Simulation summary

Compound  Symmetry  Case  experimental value  Method  Remark  Result
rhombohedral Pt3Se4S2  R3  -2% biaxial strain in the (0001) plane  -  PBE+D3(BJ)  doubtful  average DOS within approximately ±0.2 eV of the Fermi level 0.147 states/eV per atom
monoclinic ordered PtGe0.25Si0.75  Pm  +1% biaxial strain in the (010) plane, other dimensions held  -  PW91  -  average DOS within approximately ±0.2 eV of the Fermi level 0.239 states/eV per atom
tetragonal NiRu  P4/mmm  +1.5% shear strain between [001] and [100]  -  WC+SOC  -  average DOS within approximately ±0.2 eV of the Fermi level 1.388 states/eV per atom; average Fermi velocity 3.590 10⁵ m/s
orthorhombic Al2Au3Co3  Fmmm  -  -  r²SCAN  -  average DOS within approximately ±0.2 eV of the Fermi level 0.446 states/eV per atom; near-EF spin polarization -14.34 %; largest local magnetic moment (spin contribution) 1.622 Bohr magnetons
rhombohedral Sn2Mg2As3  R3m  -3% biaxial strain in the (10-10) plane  -  r²SCAN  -  average DOS within approximately ±0.2 eV of the Fermi level 0.267 states/eV per atom
purple gold (Al2Au)  -  at 4 GPa  Al2Au (CaF2 type, Fm-3m) at ambient pressure: melting point = 1060 °C, or 1333 K  GGA-PBEsol  -  average DOS within approximately ±0.2 eV of the Fermi level 0.296 states/eV per atom; average Fermi velocity 10.96 10⁵ m/s; temperature of fusion (T_fus) 1176 K
hexagonal ScY  P-6m2  -1.2% biaxial strain in the (0001) plane  -  GGA-PBEsol  -  average DOS within approximately ±0.2 eV of the Fermi level 1.992 states/eV per atom; average Fermi velocity 2.267 10⁵ m/s; strain energy 2.838 meV atom⁻¹; average in-plane normal stress (+ tensile, − compressive) -1.230 GPa
PbWS2Te2  P3m1  -  -  DFT-LDA  -  average DOS within approximately ±0.2 eV of the Fermi level 0.545 states/eV per atom
Nb5C2N3  R-3m  -  -  GGA-PBE  doubtful  average DOS within approximately ±0.2 eV of the Fermi level 0.405 states/eV per atom
omega-Ti  -  -  shear modulus = 60 GPa (polycrystal, resonant ultrasound), Young's modulus = 152 GPa (polycrystal, resonant ultrasound); Ti (P63/mmc): Poisson's ratio = 0.34 (>99% pure)  GGA-PBEsol  -  average DOS within approximately ±0.2 eV of the Fermi level 0.962 states/eV per atom; average Fermi velocity 2.294 10⁵ m/s; Hill-averaged shear modulus GH 63.51 GPa; Young's modulus E in the Hill approximation 161.9 GPa; ΔE vs. HCP -13.55 meV atom⁻¹; Poisson's ratio (Voigt–Reuss–Hill average) 0.275
NaInB2C2  P-3m1  at 6 GPa  -  GGA-PBEsol  -  average DOS within approximately ±0.2 eV of the Fermi level 0.219 states/eV per atom
orthorhombic Sn8AuSb  C222  +2.25% biaxial strain in the (001) plane  -  GGA-PBE  -  average DOS within approximately ±0.2 eV of the Fermi level 0.488 states/eV per atom; strain energy 5.241 meV atom⁻¹; average in-plane normal stress (+ tensile, − compressive) 1.277 GPa
hexagonal ordered Hf0.25Zr0.75N  P-6m2  -0.75% biaxial strain in the (0001) plane  -  DFT-LDA  doubtful: the k-mesh, or the interpolation on it, may be too coarse  average DOS within approximately ±0.2 eV of the Fermi level 0.288 states/eV per atom
orthorhombic Nb4CN3  Cmmm  +2.25% shear strain between [001] and [010]  -  GGA-PBE  -  average DOS within approximately ±0.2 eV of the Fermi level 0.412 states/eV per atom; strain energy 2.157 meV atom⁻¹; shear stress component 2.728 GPa
NiAs-type ScTe  -  started as NiAs type  -  r²SCAN  -  average DOS within approximately ±0.2 eV of the Fermi level 0.688 states/eV per atom; average Fermi velocity 3.793 10⁵ m/s
Nb2C  P-3m1  -  -  r²SCAN  -  average DOS within approximately ±0.2 eV of the Fermi level 0.331 states/eV per atom; average Fermi velocity 3.375 10⁵ m/s